Calculations on cubic Laves phase Co2Ti with MS1 yield an atomic volume of 11.8 Å3/atom. Measurements on it find a volume of 12.55 Å³/atom (diffraction).